crystal  symmetry  system  functional  remark  result  measured
AgMnO$_2$  P2/c  -  PBEsol  -  avg. NN distance at the Ag site (6 neighbors) 2.703 Å  -
Ta$_3$TiMo$_2$  P4/mmm  -  HSE06  -  N(E) within ~0.2 eV of E$_F$ 0.824 states/eV per atom  -
ordered CdSe$_{0.8}$Te$_{0.2}$  R3m  -  HSE06  -  theoretical energy gap 0.87 eV  CdSe0.8Te0.2 (alloy, P63mc): band gap = 1.56 eV (film, optical absorption)
CaGa$_3$Al  I4mm  -  r²SCAN  -  N(E) within ~0.2 eV of E$_F$ 0.172 states/eV per atom  -
Hf$_3$Te$_2$SeH$_3$I$_3$  Cm  -  SevenNet-l3i5+D3(BJ) (machine-learned potential)  -  E$_{form}$ -1.01 eV per atom  -
MgCd4O5  I-4  -2.25% uniaxial strain along [001]  r²SCAN  without LO-TO splitting  ω$_{max}$(Γ) 517 1/cm  -
K2Na2TiTe4  C222  -2% biaxial strain in the (100) plane  r²SCAN  -  total energy per atom referenced to zero strain 1.578 meV atom⁻¹; average in-plane stress (tensile positive) -0.320 GPa  -
SrZrF6  Cmme  on the lattice of BaZrF6  HSE06+BSE  -  binding energy of the first direct exciton 2.477 eV; lowest dipole-allowed exciton energy 6.442 eV; refractive index at 589 nm including excitonic effects 1.603  -